Calculated properties

At the PBEsol level, Al2Ba3O6 (#139) shows a volume of 14.5 Å³/atom.
At the r2SCAN+rVV10 level, Ga4InP2As3 (#44) (remark: doubtful: it includes the strain energy of another functional's geometry) shows a formation energy of -0.42 eV/atom.
At the r²SCAN level, Ba2Ru2O7 (Fd-3m) shows a lattice constant a of 10.68 Å, a density of 6.428 g/cm³ and a mean distance to the nearest neighbour of 2.077 Å.
According to rVV10, Ga2AuCoLa (#129) has a formation energy of -0.49 eV/atom.
At the HSE06 level, NiCoFe2Cu (#99) shows a density of states within about 0.2 eV of the Fermi level of 0.431 states/eV per atom, a spin polarisation near the Fermi level of -55.49 % and a largest spin moment on one atom of 3.159 μB.
According to optB88-vdW, CdCl2 (R-3m) has a bulk modulus of 24 GPa.
At the LDA level, K2TeO2F4 (I4/m) (remark: doubtful: it includes the strain energy of another functional's geometry) shows a formation energy of -2.29 eV/atom.
At the TASK level, C18H10Cl2P2O4 (#14) shows a density of states within about 0.4 eV of the Fermi level of 0.074 states/eV per atom.
According to BEEF-vdW, Sn2AsP (Amm2) has a density of states within about 0.4 eV of the Fermi level of 0.277 states/eV per atom.
According to HSE06, NbSc2NaO6 (#146) has a volume of 12.1 Å³/atom.
According to HSE06, Cd2Sn2SeTe3 (#166) has a theoretical band gap of 0.00 eV.
At the PBEsol level, Al3Zr5 (#140) (-1.5% uniaxial strain along [001]) (remark: doubtful: the average over energy may be far from the value at the Fermi level itself, and can even change the other way) shows a density of states within about 0.4 eV of the Fermi level of 1.097 states/eV per atom.
At the HSE06+D3 level, C36H30Te6 (#2) shows a volume of 12.6 Å³/atom.
At the PBEsol level, Ru2Ba4SO7 (#12) (remark: without LO-TO splitting) shows a highest zone-center phonon of 646 cm-1.
According to MACE-MPA-0 (machine-learned potential), CdSn2S3 (I4/mmm) has a formation energy of -0.43 eV/atom.
According to HSE06+D3, C5H4N2O3Te2 (#2) (at 2 GPa) has a volume of 12.1 Å³/atom.
According to r²SCAN, ZnCu2GeS4 (#111) has a theoretical smallest direct gap of 0.502 eV. In experiments on ZnCu2GeS4 (Pmn21), the smallest direct gap is 2.38 eV (300 K, electrolyte electroreflectance).
At the B1WC level, Sr2In2Se5 (Ima2) shows a theoretical smallest direct gap of 0.958 eV.
According to MACE-MPA-0 (machine-learned potential), B4BiAsSb2 (#38) has a bulk modulus of 101 GPa.
At the HSE06 level, Cd2PbS3 (#15) shows a theoretical band gap of 1.07 eV.
At the HSE06 level, Cd3BePb2Se6 (#156) shows a volume of 29.9 Å³/atom.
According to r2SCAN+D3(BJ), C6H4ClNO (#4) (+2% biaxial strain in the (100) plane, other dimensions held) has a theoretical band gap of 0.89 eV.
According to r2SCAN+D3(BJ), Hf4SeS3Te4 (#8) has a lattice constant a of 13.11 Å, a lattice constant b of 7.573 Å, a lattice constant c of 8.821 Å, a density of 7.163 g/cm³, a mean distance to the nearest neighbour of 2.656 Å and a β of the conventional cell of 132.2 °.
At the PET-OMat-S (machine-learned potential) level, Ag3Cl5 (#12) (+1% uniaxial strain along [010]) shows an energy relative to the unstrained cell of 0.045 meV/atom and a uniaxial stress, positive in tension of 0.063 GPa.
At the r²SCAN level, TaNbCo2Ag4 (P-4m2) shows a formation energy of 0.47 eV/atom.
At the PBEsol level, AlCuAg2 (#123) shows a density of 8.559 g/cm³, a mean distance to the nearest neighbour of 2.745 Å, a lattice constant a of 3.945 Å, a lattice constant c of 3.817 Å and a mean distance from the Ag site to its 12 nearest neighbours of 2.760 Å.
At the HSE06+D3(BJ) level, C18H10O4 (#2) (remark: doubtful: the cell isn't fully relaxed) shows a theoretical smallest direct gap of 2.315 eV and a hole mass (harmonic mean over directions) of 0.977 m_e.
According to PBEsol, AlCuS2 (#84) (on the lattice of CuAlSe2) has a hole mass (harmonic mean over directions) of 1.278 m_e, a shear modulus (Hill average) of 6.09 GPa, a Young's modulus (Hill average) of 13.94 GPa, an elastic constant C11 of 10.44 GPa and an elastic constant C12 of -1.18 GPa. In the lab, unstrained AlCuS2 (I-42d) shows a hole mass of 1.1 m_e (single crystal, heavy holes, topmost valence band V1, from exciton translation mass 1.0-1.3, exciton reflectivity analysis).
According to EAM (force field), Au5Co (#123) (+1.5% biaxial strain in the (001) plane) has an energy relative to the unstrained cell of 1.716 meV/atom and a mean in-plane stress, positive in tension of 1.078 GPa.
According to HSE06, Cd2Mg2TeSe3 (#42) has a volume of 29.2 Å³/atom.
At the HSE06 level, Fe2InGa3Se8 (C2) (spins ferromagnetic) shows a largest spin moment on one atom of 3.489 μB.
At the PBEsol level, AlB2-type MnB2 (remark: not the ground state) shows a bulk modulus of 286 GPa. Experiment gives MnB2 (P6/mmm) a bulk modulus of 169.9 GPa (powder, X-ray diffraction in a diamond anvil cell).